Calculated properties

r2SCAN gives NiZr3Te6 (P-31m) a bulk modulus B of 48 GPa.
r2SCAN predicts that ScHf7Pt8Ge8 (F-43m) has a bulk modulus B of 159 GPa.
r²SCAN+rVV10 gives Y4CuTe3 (Pm-3m) a bulk modulus B of 67 GPa.
r²SCAN+rVV10 gives CoS (F-43m) a bulk modulus B of 71 GPa.
r²SCAN+rVV10 gives CaMgSe2 (R-3m) a bulk modulus B of 60 GPa.
PBEsol gives Nb5Tl2Te2 (P4/nmm) a bulk modulus B of 59 GPa.
r2SCAN gives ScRu3Be2Al6 (P6/mmm) a bulk modulus B of 152 GPa.
r2SCAN gives Os4Ir5 (I4/mmm) a bulk modulus B of 390 GPa.
r²SCAN+rVV10 gives CsTaW8Se6S12 (P63/mmc) a bulk modulus B of 31 GPa.
r2SCAN gives K2CeO3 (C2/m) a bulk modulus B of 66 GPa.
r²SCAN+U predicts that CoVO4 (C2/m) has a bulk modulus B of 185 GPa.
r2SCAN gives MnNi2InN (P-3m1) a bulk modulus B of 164 GPa.
r²SCAN+rVV10 gives In3Se2S (Pnnm) a bulk modulus B of 33 GPa.
r2SCAN gives Ca2Pd3O5 (Cmmm) a bulk modulus B of 160 GPa.
r²SCAN+rVV10 gives SrMg2Te3 (Pnma) a bulk modulus B of 30 GPa.
r2SCAN gives Ni2AlSi (P63/mmc) a bulk modulus B of 182 GPa.
r²SCAN+rVV10 predicts that Ti2SbTe2 (P63/mmc) has a bulk modulus B of 42 GPa.
r²SCAN+U gives WTeO6 (Imma) a bulk modulus B of 135 GPa.
r2SCAN gives NaNb24C12O8 (P-3m1) a bulk modulus B of 104 GPa.
r2SCAN gives quartz-type BAsO4 (P3121) a bulk modulus B of 87 GPa. Experiment gives BAsO4 (I-4) a bulk modulus of 49 GPa (powder, high-pressure X-ray diffraction).
r²SCAN+rVV10 gives Cd3BeTe4 (P-43m) a bulk modulus B of 46 GPa.
r2SCAN gives W2Tc6ZnSi15 (I4mm) a bulk modulus B of 223 GPa.
r²SCAN+U+rVV10 gives Cu13O7 (C2/m) a bulk modulus B of 86 GPa.
PBEsol gives RbTiTe2 (R-3m) a bulk modulus B of 37 GPa.
PBEsol predicts that LiNbSiO5 (Cmme) has a bulk modulus B of 104 GPa.
r2SCAN predicts that Ta2VSnC2S2 (R-3m) has a bulk modulus B of 128 GPa.
r2SCAN gives TaIrAu (Pnma) a bulk modulus B of 253 GPa.
r2SCAN predicts that Pb12Ti11TcO35F (Fmm2) has a bulk modulus B of 77 GPa.
r2SCAN gives TlBiMoO5 (P-1) a bulk modulus B of 20 GPa.
r2SCAN predicts that TiTa3Hg (P4/nmm) has a bulk modulus B of 142 GPa.
r²SCAN+rVV10 predicts that Ta16InSe7 (P4mm) has a bulk modulus B of 102 GPa.
r²SCAN+U predicts that UVO5 (Pbcm) has a bulk modulus B of 163 GPa.